Simulation summary

Within r2SCAN, Cr3MnAl2 (space group P4mm) is found to have a volume of 13.7 Å³/atom. Ca4TiSn3Si4O20 (space group P-1) was studied in PBE0, where its volume equals 12.1 Å³/atom. MgCrB4 (space group Pbam) was studied in r2SCAN, where its volume equals 9.0 Å³/atom. Y3VO6 (space group Cmc21) was studied in r2SCAN+U, where its volume equals 13.4 Å³/atom. Within r2SCAN+U, NiAs2O6 (space group P-31m) is found to have a volume of 9.8 Å³/atom. Sn5Se6 (space group R-3m) was studied in vdW-DF-cx, where its volume equals 26.2 Å³/atom. Within r2SCAN, Ba4Sr2Lu3Bi3O18 (space group Cm) is found to have a volume of 15.2 Å³/atom. PtInGe (space group F-43m) was studied in r2SCAN, where its volume equals 20.1 Å³/atom. Ba2Ag2ThSe5 (space group C2/m) was studied in r2SCAN+rVV10, where its volume equals 28.5 Å³/atom. Within r2SCAN, Li3Nb3TeO12 (space group P1) is found to have a volume of 10.9 Å³/atom. Within r2SCAN, skutterudite Rh2Ge3S3 is found to have a volume of 18.0 Å³/atom. Within r2SCAN, LiPt (space group P-6m2) is found to have a volume of 13.6 Å³/atom. When LiPt (P-6m2) is measured, the volume is 13.62 Å³/atom (diffraction). InAsSe (space group Pbam) was studied in HSE06, where its volume equals 29.6 Å³/atom. SrLaTa2O3N3 (space group P1) was studied in r2SCAN, where its volume equals 13.2 Å³/atom. Within r2SCAN, ScPd5Te (space group P4/mmm) is found to have a volume of 17.4 Å³/atom. Mg2RuSn (space group Fm-3m) was studied in r2SCAN, where its volume equals 17.9 Å³/atom.